cubic CuV2S4 [Fd-3m] | DFT (PBEsol) | longitudinal speed of sound 5.92 km/s | transverse speed of sound 2.88 km/s | Debye temperature 382 K
Ca(OH)2 [P-3m1] | revPBE | highest phonon at Γ with LO-TO splitting 3747 cm⁻¹
NiAs-type PtSn | DFT (PBEsol) | volume 20.0 Å³ per atom [experimental value: volume 19.81 Å³/atom (diffraction)]
LaAl [Cmcm] | optB88-vdW | energy of formation -0.45 eV per atom
monoclinic KAsSe2 [Cc] | vdW-DF3-opt2 | energy of formation -0.60 eV per atom
KB6 [Pm-3m] | HSE06 hybrid DFT | lattice constant a 4.205 Å [experimental value: a = 4.232 Å]
monoclinic K3CdB5O10 [P21/c], with r2SCAN cell and atomic positions | HISS | calculated band gap 6.60 eV
CaMn2O4 marokite | r²SCAN+rVV10 | lattice constant a 3.143 Å | lattice constant b 9.890 Å | lattice constant c 9.649 Å [experimental value: a = 3.127, b = 9.899, c = 9.627 Å (2 K, diffraction, on the paper's own axes)]
rutile TiO2 | r²SCAN+D3 | lattice constant a 4.582 Å | lattice constant c 2.949 Å [experimental value: a = 4.59, c = 2.96 Å (powder, X-ray diffraction)]
cubic CsPbCl3, at the r2SCAN+rVV10 geometry | an optimally tuned hybrid with spin-orbit coupling | calculated band gap 2.35 eV
tetragonal ZrO2 | RPBE | energy of formation -3.19 eV per atom [experimental value: ZrO2 (baddeleyite, P21/c): formation enthalpy -1100.6 kJ/mol, or -3.8023 eV/atom]
BaMnO3 [P63mc] | vdW-DF3-opt2 (remark: without LO-TO splitting) | top optical phonon 656 cm⁻¹ [experimental value: highest zone-centre phonon 660 cm⁻¹ (single crystal, 295 K, Raman)]